Computed values

compound; symmetry; case; theory; remark; result; experiment
MoW2Si6; #21; -1.5% [100] uniaxial strain; PET-OMAD-S (machine-learned potential); -; "strain-induced change in total energy 3.404 meV/atom; σ (uniaxial, tension positive) -5.552 GPa"; -
CdSbTe3; C2/m; -; optB88-vdW; -; average volume per atom 35.9 Å3/atom; -
SnHfMg2O6; #225; at 4.5 gigapascals; r²SCAN; -; electron band mass 0.31 m_0; -
Ni3NdC; #221; at 4.5 gigapascals; PBEsol; -; magnetization M 0.48 μ_B/atom; -
TaTiGe2Si2; #5; -; revPBE; doubtful: it includes the strain energy of another functional's geometry; formation energy from the elements -0.35 eV/atom; -
Nb4SSe7; #156; -; GFN1-xTB (tight binding); -; D(E) averaged from about 0.4 eV below to about 0.4 eV above EF 1.058 states/eV per atom; -
Zn2PbMgTe4; #115; -; PBE; -; hole effective mass (harmonic mean over directions) 0.710 m_0; -
Ga2ZnSe4; #40; -; PET-OMat-S (machine-learned potential); -; formation energy from the elements -0.63 eV/atom; -
Sn3CdTe4; #215; -; PBEsol; -; "D_calc 4.841 g/cc; nearest-neighbor distance averaged over all atoms 2.928 Å; unit-cell parameter a 6.951 Å; avg. NN distance at the Sn site (4 neighbors) 3.069 Å"; -
InAlO3; R3c; -; RPBE; doubtful; hole effective mass (harmonic mean over directions) 2.897 m_0; -
Co3Fe; #65; -; PBEsol; -; "D(E) averaged from about 0.2 eV below to about 0.2 eV above EF 0.991 states/eV per atom; average vF 3.107 10⁵ m/s; spin polarisation in the vicinity of the Fermi level -65.33 %; largest atomic spin magnetic moment 2.490 Bohr magnetons"; -
GeHfO4; #164; P3m1 ordered phase, 38% dissimilar pairs; PBE; doubtful: it includes the strain energy of another functional's geometry; formation energy from the elements -2.21 eV/atom; -
ZnCdSe2; #156; -; PET-OMAD-S+D3(BJ) (machine-learned potential); -; average volume per atom 24.4 Å3/atom; -
SnSiGe2; #156; +3.6% [1-100] uniaxial strain; PBE; -; average volume per atom 26.4 Å3/atom; -
ScYSi2O7; #12; C2 ordered phase, 67% dissimilar pairs; MACE-MPA-0 (machine-learned potential); -; formation energy from the elements -3.36 eV/atom; -
SbNbC2; -; two-dimensional crystal, uniaxial strain of +1.2% in the sheet plane, transverse to the shortest primitive vector; PBE+SOC; doubtful; electron affinity (EA) 5.04 eV; -
orthorhombic tridymite (SiO2); #20; +3% strain along the [010] axis, no transverse cell relaxation; HSE06@PBE; -; calculated energy band gap 7.33 eV; unstrained SiO2 (phase not stated): band gap = 9.0 eV (indirect)
K2Cs; #194; -; PBEsol; -; calculated energy band gap 0.00 eV; -
antifluorite Na2Se; -; +2% biaxial strain parallel to (110); PBEsol; -; calculated minimum direct energy gap 1.871 eV; -
InAlPAs; #160; -; PBE; -; average volume per atom 24.9 Å3/atom; -
Ti2ZrBa3S9; #99; -; SevenNet-l3i5 (machine-learned potential); -; average volume per atom 23.8 Å3/atom; -
Si2N2O; Cmc21; -; HSE06@PBE; -; calculated energy band gap 6.51 eV; -
Cd2MgS3; #71; -; PBEsol; -; "D_calc 5.017 g/cc; nearest-neighbor distance averaged over all atoms 2.646 Å; unit-cell parameter a 3.777 Å; b-axis lattice constant 5.339 Å; unit cell dimension c 11.33 Å; avg. NN distance at the S site (6 neighbors) 2.671 Å"; -
Al2SrSi2; #164; at 1.5 gigapascals; LAK; -; average volume per atom 22.3 Å3/atom; -
Zn2Cd3MgO6; #156; -; PBE; -; formation energy from the elements -1.38 eV/atom; -
InYN2; #123; -; PET-OMat-S (machine-learned potential); -; bulk elastic modulus 148 GPa; -
Ga5InN6; P3m1; -; PET-MAD-S 1.6 (machine-learned potential); -; average volume per atom 12.0 Å3/atom; -
InGaSb2; P3m1; -; PBEsol; doubtful: the k-mesh, or the interpolation on it, may be too coarse; "GH 23.98 GPa; isotropic Young's modulus in the Voigt–Reuss–Hill (VRH) scheme 61.27 GPa; c11 79.66 GPa; c12 31.02 GPa; c44 19.37 GPa; νH 0.278"; -
AlPS4; #112; +1% biaxial strain parallel to (001); PET-MAD-S 1.6+D3(BJ) (machine-learned potential); without LO-TO splitting; ω_max(Γ) 587 cm⁻¹; -
BiAgAu2; #187; -; PBE; -; "D(E) averaged from about 0.2 eV below to about 0.2 eV above EF 0.413 states/eV per atom; average vF 8.612 10⁵ m/s"; -
NiIrLu2; #225; in the Dy2IrNi lattice; revPBE; -; "D(E) averaged from about 0.2 eV below to about 0.2 eV above EF 0.509 states/eV per atom; average vF 6.214 10⁵ m/s; largest atomic spin magnetic moment 0.000 Bohr magnetons"; -
CuF2; #61; +1% [100] uniaxial strain; rVV10; -; "largest atomic spin magnetic moment 0.640 Bohr magnetons; strain-induced change in total energy 0.252 meV/atom; σ (uniaxial, tension positive) 0.696 GPa"; unstrained CuF2 (monoclinic distorted rutile, P21/c): ordered moment = 0.75 μB (for Cu, neutron powder diffraction)